Simulation summary

1. tetragonal zirconium silicate (space group I4_1/amd), -1.5% biaxial strain parallel to (001): HSE06@PBE theoretical smallest valence-to-conduction band gap at the same k-point 7.399 eV
2. hexagonal carbon dioxide (space group P6_222): GW (G0W0@PBE) theoretical smallest valence-to-conduction band gap at the same k-point 9.406 eV
3. MgBrI (space group P3m1), -0.8% uniaxial strain along [11-20]: GW (G0W0@PBE) theoretical smallest valence-to-conduction band gap at the same k-point 4.824 eV
4. trigonal InAlP2 (space group P3m1): rev-vdW-DF2 theoretical smallest valence-to-conduction band gap at the same k-point 1.538 eV; vs measured: In0.5Al0.5P (zincblende random alloy, F-43m): smallest direct gap 2.6 eV (film, low-temperature optical absorption)
5. orthorhombic SnGeO4 (space group Cmmm): GW (G0W0@PBEsol) theoretical smallest valence-to-conduction band gap at the same k-point 2.126 eV
6. trigonal InGaN2 (space group P3m1): GW (G0W0@PBE) theoretical smallest valence-to-conduction band gap at the same k-point 1.009 eV; vs measured: In0.5Ga0.5N (alloy, wurtzite, P63mc): band gap 1.75 eV (film, 295 K, optical absorption)
7. LaYAl2O6 (space group P4/mmm): optB88-vdW theoretical smallest valence-to-conduction band gap at the same k-point 3.598 eV
8. InBN2 (space group P3m1): HSE06@PBE theoretical smallest valence-to-conduction band gap at the same k-point 1.910 eV
9. hexagonal gallium nitride (space group P6_3/mmc): PBE0@PBE theoretical smallest valence-to-conduction band gap at the same k-point 3.920 eV; vs measured: GaN (2H, P63mc): band gap 3.4 eV
10. rhombohedral Au3TaSe3S (space group R3m): PBE0@PBE theoretical smallest valence-to-conduction band gap at the same k-point 2.336 eV
11. tetragonal SrPbTi2O6 (space group P4/mmm): PBEsol0 theoretical smallest valence-to-conduction band gap at the same k-point 4.088 eV
12. orthorhombic SiGe (space group Pmm2), +3% biaxial strain parallel to (001), zero out-of-plane strain: B3LYP theoretical smallest valence-to-conduction band gap at the same k-point 1.644 eV
13. trigonal In3PAs2 (space group P3m1): MS2 theoretical smallest valence-to-conduction band gap at the same k-point 0.287 eV; vs measured: In3PAs2 (alloy, F-43m): band gap 0.7 eV (0 K, transmission edge and photoluminescence)
14. layered perovskite KLaTiO4: AM05 theoretical smallest valence-to-conduction band gap at the same k-point 2.544 eV; vs measured: band gap 4.09 eV (powder)
15. molybdenum disulfide, 2D slab: HSE06@PBE theoretical smallest valence-to-conduction band gap at the same k-point 2.324 eV
16. monoclinic hexaiododisilane (space group C2/m), fixed SiBr3 cell: rev-vdW-DF2 theoretical smallest valence-to-conduction band gap at the same k-point 2.126 eV